formula  symmetry  case  functional  remark  result  measured
InB3N2As2  R3m  at 16 GPa  DFT (LDA)  -  volume 10.9 Å³/atom  -
high tridymite (silicon dioxide)  -  under uniaxial strain of +2.4% in the [11-20] direction, other dimensions fixed  PBE0@PBE  -  theoretical band gap 7.88 eV  unstrained SiO2 (phase not stated): band gap = 9.0 eV (indirect)
GaInN2  Cm  under uniaxial strain of +1.5% in the [010] direction, other dimensions fixed  DFT-PBE  -  mean distance to the nearest neighbour 2.027 Å; shortest distance from Ga to its first shell of neighbours 1.966 Å; longest distance from Ga to its first shell of neighbours 2.047 Å  -
CoNi4Si10  I4/m  -  DFT-PBEsol  -  density of states within about 0.4 eV of the Fermi level 0.231 states/eV per atom  -
Si2Sn  P3m1  -  DFT (r2SCAN)  -  volume 24.7 Å³/atom  -
Al3As2In3P4  Cm  +1.6% (010) biaxial strain  PET-OMat-S+D3(BJ) (machine-learned potential)  -  energy relative to the unstrained cell 5.227 meV/atom; mean in-plane stress, positive in tension 2.185 GPa  -
zinc-blende CdSe  F-43m  -  DFT (r2SCAN)  -  mean electron effective mass 0.09 m_e  CdSe (F-43m): electron mass = 0.119 m_e (film, doped, 10.5 nm, 4.2 K, cyclotron resonance)
Cd2Te3Zn  I-4m2  pressurized to 2 GPa  HSE06@PBE  -  theoretical smallest direct gap 1.776 eV  -
AuFePd6  P4/mmm  -  PET-OMat-S (machine-learned potential)  -  formation energy -0.10 eV/atom  -
NbWS2Se2  -  sheet  DFT-PBEsol  -  lattice constant a 3.295 Å; lattice constant b 5.718 Å; mean distance to the nearest neighbour 2.452 Å; height between the outermost atoms 3.248 Å  -
GeNi3PtSi3  Pm  +1% (001) biaxial strain  DFT-PBEsol  -  volume 13.1 Å³/atom  -
Pb3STe2  P-3m1  -  DFT-PBE  -  formation energy -0.44 eV/atom  -
2H-tin(IV) sulfide  -  under uniaxial strain of +2% in the [1-100] direction, other dimensions fixed  PBE+D3(BJ)  without LO-TO splitting  highest zone-center phonon frequency 328 cm-1  unstrained SnS2 (P-3m1): highest zone-centre phonon = 339 cm⁻¹ (single crystal, room-temperature far-infrared reflectivity)
Sb2Te3  R-3m  -  PBE+D3(BJ)  -  lowest optical phonon at the zone centre (negative if imaginary) 51.87 cm⁻¹  -
GeSiO4  C2  +2% biaxial strain in the (010) plane  DFT-PBE  -  theoretical smallest direct gap 3.689 eV  -
Mn3NPt  P-4m2  -  rSCAN  doubtful: it includes the strain energy of another functional's geometry  formation energy -0.63 eV/atom  -